PW91 gives ZrWN2 (R-3m) an atomic volume of 11.1 Å³ per atom. DFT (PBE) gives Au3TaS2Te2 (Cmm2) (-0.8% biaxial strain in the (010) plane) an orientationally averaged effective hole mass (harmonic average) of 0.369 m_0. MACE-MPA-0 (machine-learned potential) predicts that Cd2WC2 (Imm2) (remark: doubtful: it relaxed to a cell whose proportions differ from the given one's by over 8%) has a bulk modulus K of 50 GPa. PBE+D3(BJ) gives Ba2CuS3 (P-6) (on the lattice of Ba2CuSe3) an electronic DOS g(E_F) of 0.508 states/eV per atom, a near-E_F spin polarization of -99.99 % and a maximum spin magnetic moment on a single atom of 0.326 μ_B. GW (G0W0@PBE) predicts that InAlO3 (Cm) has a theoretical minimum direct band gap of 3.772 eV. AM05 predicts that Cu3N (tricopper nitride) (Pm-3m) (-2.4% uniaxial strain along [001]) has an atomic volume of 13.4 Å³ per atom. When unstrained Cu3N (Pm-3m) is measured, the volume is 13.87 Å³/atom (diffraction). MACE-MPA-0 (machine-learned potential) gives a sheet of SnO (remark: without LO-TO splitting) a top zone-centre optical mode of 409 1/cm. PBEsol+D3(BJ) predicts that ordered Ga0.625Al0.375Se (P3m1) (+1% biaxial strain in the (0001) plane) (remark: doubtful) has an average electron effective mass of 0.50 m_0. RPBE predicts that NiCuAl (I4mm) (+2% biaxial strain in the (100) plane) has a density of states N(E) averaged over approximately E_F ± 0.2 eV of 0.453 states/eV per atom and a mean magnitude of the group velocity on the Fermi surface of 6.238 10⁵ m/s. DFT-LDA predicts that h-BN (P63/mmc) (+3% uniaxial strain along [0001]) has an average electron effective mass of 0.55 m_0. MACE-MPA-0 (machine-learned potential) gives Ti3Co3Ge2Si (P-6) a ΔE_f of -0.66 eV atom⁻¹. DFT (PBEsol) predicts that PtCo3Ge2Si2 (Pm) (-1% uniaxial strain along [001]) has a density of states N(E) averaged over approximately E_F ± 0.2 eV of 0.451 states/eV per atom, an energy relative to the unstrained structure of 0.841 meV per atom and a σ (uniaxial, tension positive) of -1.789 GPa. DFT (PBE) predicts that In2Ga3Al3N8 (Cm) (+1.5% uniaxial strain along [001]) has a longest In–X distance (X = first-shell neighbor) of 2.162 angstrom and an average Poisson strain of -0.389 %. DFT (PBEsol) gives ScNiSb (F-43m) (on the lattice of ScPtSb) a lowest Γ-point phonon frequency excluding acoustic modes (imaginary reported as negative) of 157.0 1/cm. PBE+D3 predicts that CsBa2PI2 (P-6m2) (+3.38% shear strain between [0001] and [11-20]) has an energy relative to the unstrained structure of 1.785 meV per atom and a σ_shear of 0.376 GPa. DFT (PBE) gives Y2Al3BN6 (Cm) an average electron effective mass of 0.47 m_0. DFT (PBEsol) predicts that Sn2SiGeS8 (Imm2) has a density ρ of 3.932 g/cm^3, a nearest-neighbor distance averaged over all atoms of 2.336 angstrom, a cell parameter a of 8.354 angstrom, a b of 8.392 angstrom, a lattice parameter c of 7.164 angstrom and a S-site bond distance averaged over the first neighbor shell of 2.443 angstrom. PET-OMat-S (machine-learned potential) gives CdZnSSe (P3m1) a lowest Γ-point phonon frequency excluding acoustic modes (imaginary reported as negative) of 48.56 1/cm. PET-OMat-S (machine-learned potential) predicts that antifluorite dimagnesium plumbide (-1.5% biaxial strain in the (001) plane) has an atomic volume of 26.9 Å³ per atom. Experiment gives unstrained Mg2Pb (Fm-3m) a volume of 26.62 Å³/atom (diffraction). DFT (PBEsol) predicts that LiNbNCl (P-6m2) has a ΔE_f of -0.86 eV atom⁻¹. revPBE+D3(BJ) predicts that ordered Mg0.5Zn0.5O (P-6m2) (+1.6% uniaxial strain along [0001]) has a lowest Γ-point phonon frequency excluding acoustic modes (imaginary reported as negative) of 200.1 1/cm. PET-OMat-S (machine-learned potential) gives MoCoAl10 (R-3) an atomic volume of 15.1 Å³ per atom. DFT (PBE) gives LuTaO4 (lutetium orthotantalate) (Pc) an atomic volume of 12.3 Å³ per atom. When LuTaO4 (P2/c) is measured, the volume is 11.92 Å³/atom (diffraction). vdW-DF-cx gives SnGeS4 (P-3m1) (+3.38% shear strain between [11-20] and [0001]) (remark: doubtful) an average electron effective mass of 0.36 m_0. HSE06 hybrid DFT gives ordered Sc0.5Al0.5N (P3m1) a theoretical bandgap energy of 4.38 eV. revTPSS gives Au3Ga3Sb2 (Pmm2) (remark: doubtful: it includes the strain energy of another functional's geometry) a ΔE_f of 0.03 eV atom⁻¹. optB86b-vdW predicts that InS (P63/mmc) (started as wurtzite) has a density of states N(E) averaged over approximately E_F ± 0.2 eV of 0.490 states/eV per atom, a mean magnitude of the group velocity on the Fermi surface of 5.672 10⁵ m/s and an E − E(P63/mmc) of 193.6 meV per atom. PET-OMAD-S (machine-learned potential) predicts that AgNCO (R3m) has an atomic volume of 14.5 Å³ per atom. SevenNet-0 (machine-learned potential) gives ordered GeS0.5Te0.5 (Cm) (-2% biaxial strain in the (001) plane) an atomic volume of 25.6 Å³ per atom. DFT-LDA predicts that silver subfluoride (Ag2F) has an atomic volume of 13.7 Å³ per atom. Measurements on it find a volume of 14.56 Å³/atom (diffraction). rSCAN gives a sheet of CuF2 (copper difluoride) (+2.4% biaxial strain in its plane) an orientationally averaged effective hole mass (harmonic average) of 3.236 m_0, a maximum spin magnetic moment on a single atom of 0.766 μ_B, an energy relative to the unstrained structure of 0.227 meV per atom and a mean normal membrane stress (tension positive) of 1.396 N/m. HSE06 hybrid DFT predicts that KLaTi2O6 (Pmm2) has a theoretical minimum direct band gap of 3.698 eV.